We ran MACE-MPA-0 (machine-learned potential) on CaPbSe2 (space group No. 123) and found that its formation enthalpy is -1.30 eV atom⁻¹.

We ran LDA on Fe3Al (triiron aluminide) (space group No. 225) and found that its cell volume per atom is 11.0 Å^3/atom.

When AgCd2InS4 (space group No. 121) is calculated with r2SCAN, the cell volume per atom is 25.0 Å^3/atom.

We ran HSE12 on double perovskite Sr2ZnMoO6 (space group No. 87) and found that its theoretical band gap is 4.23 eV. Experimentally, Sr2ZnMoO6 (I4/m) has a band gap of 2.7 eV (powder, diffuse reflectance).

We ran r2SCAN+rVV10 on Pd (palladium) and found that its mean density of states in a window of roughly ±0.2 eV centred on EF is 2.110 states/eV per atom, its average Fermi velocity is 2.992 10⁵ m/s, its direction-averaged ωp is 7.404 eV and its direction-averaged ρλ is 4.405 10⁻¹⁶ Ω m². As measured, it has a plasma energy of 5.67 eV (from infrared Drude fit, optical).

We ran PBEsol on YTiPO (space group No. 129) and found that its bulk modulus K is 99 GPa.

We ran mBEEF on TiNbIn (space group No. 107) (lattice parameters set to HfNbIn values) and found that its mean density of states in a window of roughly ±0.2 eV centred on EF is 1.170 states/eV per atom and its average Fermi velocity is 2.407 10⁵ m/s.

We ran r2SCAN on Cu2ZnSiS4 (CZSiS) (space group No. 31) (2.5 GPa) and found that its cell volume per atom is 17.4 Å^3/atom. In experiments on Cu2ZnSiS4 (Pmn21) at ambient pressure, the volume is 18.26 Å³/atom (296 K, diffraction).

We ran PET-OMat-S (machine-learned potential) on Fe3Si4 (space group No. 139) and found that its GH is 60.89 GPa, its E_Hill is 164.4 GPa, its stiffness matrix element C11 is 227.0 GPa, its stiffness matrix element C12 is 193.1 GPa, its stiffness matrix element C13 is 112.1 GPa and its stiffness matrix element C33 is 354.6 GPa.

We ran HSE06 on TiWGeSi3 (space group No. 5) (remark: doubtful: it includes the strain energy of another functional's geometry) and found that its formation enthalpy is -0.35 eV atom⁻¹.

When orthorhombic platinum monosilicide (ε_[001] = +1%, uniaxial) is calculated with r2SCAN, the mean density of states in a window of roughly ±0.2 eV centred on EF is 0.234 states/eV per atom, the strain energy Es is 1.066 meV/atom and the longitudinal stress in uniaxial tension (+) or compression (−) is 2.075 GPa.

We ran OFR2 on SrRhGa (space group No. 129) (-1.5% (001) biaxial strain) and found that its theoretical band gap is 0.00 eV.

We ran PBEsol on TiRu3RhAl3 (space group No. 38) and found that its lowest ω_opt(Γ) (< 0 if imaginary) is 144.2 cm^-1, its electron-phonon coupling parameter is 0.206 and its electron mean free path at 300 K is 13.56 nm.

When CuSi2P3 (space group No. 44) (-2% (100) biaxial strain) is calculated with PBEsol (remark: without LO-TO splitting), the highest phonon wavenumber at q = 0 (without LO–TO splitting) is 537 cm^-1.

When W2Mo2S7Se (space group P3m1) is calculated with HSE06+D3(BJ), the theoretical smallest valence-to-conduction band gap at the same k-point is 1.847 eV.

When IrAg7 (space group Fm-3m) is calculated with HSE06, the bulk modulus K is 113 GPa.

When CsAsN2 (space group No. 227) is calculated with LDA, the lowest ω_opt(Γ) (< 0 if imaginary) is -245.4 cm^-1.

When Cs2Rb2OIBr (space group No. 107) is calculated with PBEsol, the cell volume per atom is 39.9 Å^3/atom.

We ran HSE06 on LaCu (space group No. 166) (remark: doubtful: it includes the strain energy of another functional's geometry) and found that its formation enthalpy is -0.11 eV atom⁻¹.

We ran PBEsol on AlSb (space group F-43m) and found that its cell volume per atom is 29.1 Å^3/atom. In experiments on AlSb (F-43m), the volume is 28.86 Å³/atom (diffraction).

We ran PET-MAD-S 1.6 (machine-learned potential) on ScRhAu2 (space group No. 123) and found that its lowest ω_opt(Γ) (< 0 if imaginary) is 91.28 cm^-1.

When Ge5SSe3Te (space group No. 160) (-1% (0001) biaxial strain) is calculated with r2SCAN, the cell volume per atom is 24.0 Å^3/atom.

When ScAuAg2 (space group No. 139) is calculated with PET-OMat-S (machine-learned potential) (remark: without LO-TO splitting), the highest phonon wavenumber at q = 0 (without LO–TO splitting) is 200 cm^-1.

When RhPt4Al5 (space group No. 123) is calculated with HSE06, the theoretical band gap is 0.00 eV.

When Hf2TiSe6 (space group No. 164) is calculated with r2SCAN+D3(BJ) (remark: without LO-TO splitting), the highest phonon wavenumber at q = 0 (without LO–TO splitting) is 281 cm^-1.

We ran HISS on TiC (titanium(IV) carbide) (space group No. 187) and found that its theoretical band gap is 0.00 eV.

When Cu6BSn2 (space group No. 225) is calculated with BLYP, the cell volume per atom is 15.1 Å^3/atom.

We ran MACE-MPA-0 (machine-learned potential) on YHOSe (space group No. 11) and found that its cell volume per atom is 17.2 Å^3/atom.

When LiRhF4 (space group No. 65) (+2.4% strain along [010], no Poisson relaxation) is calculated with Hartree-Fock+SOC, the strain energy Es is 0.663 meV/atom and the longitudinal stress in uniaxial tension (+) or compression (−) is 0.708 GPa.

When MnP-type vanadium(II) sulfide is calculated with PET-OMAD-S (machine-learned potential), the cell volume per atom is 12.9 Å^3/atom. Experimentally, VS (Pnma) has a volume of 14.11 Å³/atom (diffraction).

When K4Cu4SeS3 (space group No. 44) (-2.4% (010) biaxial strain) is calculated with HSE06, the lowest ω_opt(Γ) (< 0 if imaginary) is 58.24 cm^-1.

We ran vdW-DF3-opt1 on Sc3HfZr2Ni6 (space group No. 12) and found that its mean density of states in a window of roughly ±0.4 eV centred on EF is 0.887 states/eV per atom.